{"formula": "SrCF", "sg": "C2/m", "xc": "DD-r2SCANH", "calculated largest gap near EF [eV]": 6.941, "calculated E_LUMO − E_HOMO [eV]": 6.941}
{"formula": "Cu2MnZrS4", "sg": "Fmm2", "case": "neutral Cu vacancy, 32-atom cell", "xc": "DFT-r2SCAN", "remark": "doubtful: the moment doesn't fit the electron count, so bands are partly filled on this k-mesh", "calculated largest gap near EF [eV]": 1.582, "calculated E_LUMO − E_HOMO [eV]": 0.000}
{"formula": "ZrVO4", "sg": "C2/m", "case": "neutral O vacancy (site 1 of 4), 36-atom cell", "xc": "DFT-HSE06", "calculated largest gap near EF [eV]": 2.116, "calculated E_LUMO − E_HOMO [eV]": 2.116, "total spin moment per cell [Bohr magnetons]": 8, "highest spin moment of any atom [Bohr magnetons]": 1.548}
{"formula": "bixbyite In₂O₃", "xc": "DFT (LDA)", "calculated largest gap near EF [eV]": 0.995, "calculated E_LUMO − E_HOMO [eV]": 0.995, "experiment": "band gap = 2.8 eV (indirect)"}
{"formula": "ZrGeO₄", "sg": "C2/c", "case": "substitutional hafnium impurity at the zirconium site, sublattice concentration 1/4", "xc": "DFT-r2SCAN", "calculated largest gap near EF [eV]": 4.600, "calculated E_LUMO − E_HOMO [eV]": 4.600}
{"formula": "In3GaO6", "sg": "R-3", "xc": "DFT-HSE06", "calculated largest gap near EF [eV]": 3.033, "calculated E_LUMO − E_HOMO [eV]": 3.033}
{"formula": "2H-CuAlO₂", "sg": "P6₃/mmc", "xc": "DD-RSH-CAM", "calculated largest gap near EF [eV]": 4.355, "calculated E_LUMO − E_HOMO [eV]": 4.355}
{"formula": "Ca2SbAt", "sg": "R-3m", "case": "neutral He interstitial, 28-atom cell", "xc": "sX-LDA", "remark": "doubtful: the step to a band edge, which was taken from another method's bands, may not hold here", "calculated largest gap near EF [eV]": 1.290, "calculated E_LUMO − E_HOMO [eV]": 1.290}
{"formula": "Cs₂CO₃", "sg": "P2₁/c", "xc": "DD-r2SCANH", "calculated largest gap near EF [eV]": 7.371, "calculated E_LUMO − E_HOMO [eV]": 7.371}
{"formula": "ordered In₀.₂₅Al₀.₇₅P₀.₇₅Sb₀.₂₅", "sg": "R3m", "case": "substitutional zinc impurity at the aluminum site (next to 4 P), sublattice concentration 1/12", "xc": "DD-RSH-CAM", "remark": "doubtful", "calculated largest gap near EF [eV]": 0.859, "total spin moment per cell [Bohr magnetons]": 0.000, "highest spin moment of any atom [Bohr magnetons]": 0.000}
{"formula": "KLaGeSe₄", "sg": "P2₁", "case": "neutral germanium on the selenium site (site 1 of 4), 28 atoms/cell", "xc": "LAK", "calculated largest gap near EF [eV]": 1.216, "calculated E_LUMO − E_HOMO [eV]": 1.216}
{"formula": "Ca2Sn3O8", "sg": "C2/m", "case": "Ta substituting for Sn (site 1 of 2), 1 in 6", "xc": "DFT-r2SCAN", "calculated largest gap near EF [eV]": 3.050, "calculated E_LUMO − E_HOMO [eV]": 0.000}
{"formula": "α-UO₃", "sg": "P3̄m1", "xc": "DD-r2SCANH", "calculated largest gap near EF [eV]": 2.899, "calculated E_LUMO − E_HOMO [eV]": 2.899, "experiment": "UO3 (P-3m1): band gap = 2.26 eV (film, UV-vis spectroscopy)"}
{"formula": "CsRbSn2O3", "sg": "R-3m", "case": "S substituting for O, 1 in 12", "xc": "TM", "calculated largest gap near EF [eV]": 0.994, "calculated E_LUMO − E_HOMO [eV]": 0.994}
{"formula": "In₃GaAl₃N₇", "sg": "R3m", "case": "neutral indium vacancy (site 2 of 3), 42 atoms/cell", "xc": "DFT-HSE06", "calculated largest gap near EF [eV]": 0.482, "calculated E_LUMO − E_HOMO [eV]": 0.482, "total spin moment per cell [Bohr magnetons]": 3, "highest spin moment of any atom [Bohr magnetons]": 0.673}
{"formula": "AgIn₃As₂Te₂", "sg": "P4̄m2", "case": "substitutional thallium impurity at the indium site (next to 2 As and 2 Te), sublattice concentration 1/12", "xc": "B1WC", "calculated largest gap near EF [eV]": 0.390, "calculated E_LUMO − E_HOMO [eV]": 0.390}
{"formula": "YLu2TaO7", "sg": "Cmcm", "case": "Cd substituting for Lu, 1 in 8", "xc": "GAM", "calculated largest gap near EF [eV]": 3.434, "calculated E_LUMO − E_HOMO [eV]": 0.000}
{"formula": "ordered AlP₀.₄Sb₀.₆", "sg": "I4̄m2", "case": "neutral aluminum on the antimony site (site 2 of 2), 50 atoms/cell", "xc": "v2-sregTM", "calculated largest gap near EF [eV]": 0.275, "calculated E_LUMO − E_HOMO [eV]": 0.275}
{"formula": "chalcopyrite CuAlS2", "sg": "I-42d", "case": "P substituting for Cu, 1 in 8", "xc": "DD-RSH-CAM", "calculated largest gap near EF [eV]": 2.610, "calculated E_LUMO − E_HOMO [eV]": 2.610, "experiment": "undoped CuAlS2 (I-42d): band gap = 3.49 eV (300 K, optical)"}
{"formula": "Zn₃S₂Se", "sg": "Cmc2₁", "xc": "DFT-HSE06", "calculated largest gap near EF [eV]": 3.056, "calculated E_LUMO − E_HOMO [eV]": 3.056}
{"formula": "RbAgSiF6", "sg": "P312", "xc": "DFT-HSE06", "calculated largest gap near EF [eV]": 5.375, "calculated E_LUMO − E_HOMO [eV]": 5.375}
{"formula": "Sr₂HfSnO₆", "sg": "P2₁/c", "xc": "r2SCAN+rVV10", "calculated largest gap near EF [eV]": 5.047, "calculated E_LUMO − E_HOMO [eV]": 5.047}
{"formula": "NaIn₂BiI₆", "sg": "R3", "xc": "r2SCAN+SOC", "calculated largest gap near EF [eV]": 1.438, "calculated E_LUMO − E_HOMO [eV]": 1.438}
{"formula": "2H-WTe2", "sg": "P63/mmc", "xc": "rev-vdW-DF2", "calculated largest gap near EF [eV]": 0.865, "calculated E_LUMO − E_HOMO [eV]": 0.865, "experiment": "WTe2 (6-layer polytype, Pmn21): band gap = 0.03 eV (film, doped, 2 layers, 10 K, ARPES)"}